## Ge(10-11) slab (space group P6<sub>3</sub>/mmc), film thickness 9.3 Å
DFT (PBE) results
work function: 4.3 eV
lab value: Ge (diamond, Fd-3m): work function = 5 eV

## CoNiGeSi(1 0 0) slab (space group P2<sub>1</sub>), film thickness 9.0 Å
DFT (PBE) results
work function: 4.4 eV

## MgAl2 (space group P-3m1), (10-11) surface, 5.1 Å film
DFT (PBEsol) results
work function: 4.0 eV

## LaPd<sub>2</sub>Zn(10-10) slab (space group P6<sub>3</sub>/mmc), film thickness 7.6 Å
DFT (PBEsol) results
work function: 3.4 eV

## SrMgScCd (space group P4mm), (110) surface, 5.2 Å film
DFT-LDA results
work function: 3.4 eV

## TiTaGe2Si2 (space group C2), (100) surface, 8.6 Å film
DFT (PBEsol) results
work function: 4.4 eV

## TaAsP(1 0 0) slab (space group C2/m), film thickness 16.1 Å
DFT (PBE) results
work function: 4.7 eV

## PdAu (space group P4/nmm), (110) surface, 6.1 Å film
DFT (PBE) results
work function: 5.2 eV

## W<sub>3</sub>GeSi<sub>5</sub>(0 0 1) slab (space group C2), film thickness 19.9 Å
DFT (PBE) results
work function: 4.5 eV

## CrTaO<sub>4</sub>(0 1 0) slab (space group Cmmm), film thickness 9.8 Å
DFT (PBE) results
work function: 5.2 eV

## PdSe2 (space group Pa-3), (001) surface, 9.3 Å film
DFT (PBEsol) results
work function: 4.9 eV
lab value: PdSe2 (puckered pentagonal layered, Pbca): work function = 4.88 eV (film, 20 layers, Kelvin probe force microscopy)

## Mn<sub>3</sub>Sn, (0001) slab, ~8 Å thick
DFT (PBEsol) results
work function: 4.5 eV

## CoPt, (11-20) slab, film thickness ~8 Å, {110}-oriented with respect to the parent cubic axes, Ir in place of the outermost Co
optB88-vdW results
work function: 5.0 eV

## TiS<sub>2</sub>, aluminum-for-titanium substitution (Al<sub>Ti</sub>) in a sheet, with 25% aluminum
DFT-LDA results
work function: 6.6 eV

## Hf<sub>2</sub>Au(0 0 1) slab (space group I4/mmm), film thickness 17.3 Å
r2SCAN meta-GGA results
work function: 4.1 eV

## MnFePdNi(1 1 0) slab (space group P4mm), film thickness 5.7 Å
r2SCAN meta-GGA results
work function: 4.4 eV